Simulation summary

* chalcopyrite zinc tin antimonide, temperature: 300: r2SCAN+rVV10 κ_L along c at room temperature (r2SCAN-BTE) 11.95 W/(m·K); vs experimental value: thermal conductivity = 4.1 W/(m K) (polycrystal, 85% dense, 295 K, less the electrons' part, laser flash)